MnGeO3 (space group C2/c) was studied in r2SCAN+U, where its maximum on-site magnetic moment equals 4.23 Bohr magnetons, its spontaneous magnetization equals 0.00 T and its energy change from FM to the most stable non-FM ordering equals -14 meV per magnetic atom. Measurements on it find an ordered moment of 4.29 μB (for Mn, 4 K, neutron powder diffraction).